First-principles data

At the revPBE+D3 level, orthorhombic SiSe₂ (Ibam) shows a volume of 25.5 Å³ per atom. As measured, it has a volume of 28.25 Å³/atom (diffraction). According to r²SCANh, Na₂CdGe₂Se₆ (Cc) has a volume of 27.9 Å³ per atom. Experimentally, it has a volume of 27.11 Å³/atom (296 K, diffraction). According to B3LYP, Li(H₂SeO₃)(HSeO₃) (Pc) (remark: it relaxed far from the starting structure) has a volume of 12.5 Å³ per atom. Measurements on it find a volume of 10.77 Å³/atom (diffraction). At the revPBE level, Yb2Ti2O7 (Fd-3m) shows a volume of 12.0 Å³ per atom. In experiments on it, the volume is 11.48 Å³/atom (293 K, diffraction). According to BLYP, BaY2CuO5 (Pnma) has a volume of 14.6 Å³ per atom. Measurements on it find a volume of 13.64 Å³/atom (293 K, diffraction). According to r²SCANh, CsErZnSe₃ (Cmcm) has a volume of 30.0 Å³ per atom. Experimentally, it has a volume of 29.45 Å³/atom (153 K, diffraction). According to revPBE+D3, Fe2P (P-62m) has a volume of 10.6 Å³ per atom. Experiment gives Fe2P (P-62m) a volume of 11.46 Å³/atom (295 K, diffraction). At the RPBE level, MgIn₂S₄ (Imma) shows a volume of 23.5 Å³ per atom. In experiments on MgIn2S4 (Fd-3m), the volume is 21.80 Å³/atom (diffraction). According to rVV10, chalcopyrite CdSiAs₂ has a volume of 25.1 Å³ per atom. According to HSE06, Gd4GaSbS9 (Aea2) has a volume of 22.6 Å³ per atom. Measurements on Gd4GaSbS9 (Aea2) find a volume of 22.16 Å³/atom (293 K, diffraction). According to revPBE, pyrite-type NiS2 (Pa-3) has a volume of 15.4 Å³ per atom. Measurements on NiS2 (Pa-3) find a volume of 15.24 Å³/atom (135 K, diffraction). According to HSE06, rock-salt NbC has a volume of 11.0 Å³ per atom. Measurements on it find a volume of 11.16 Å³/atom (diffraction).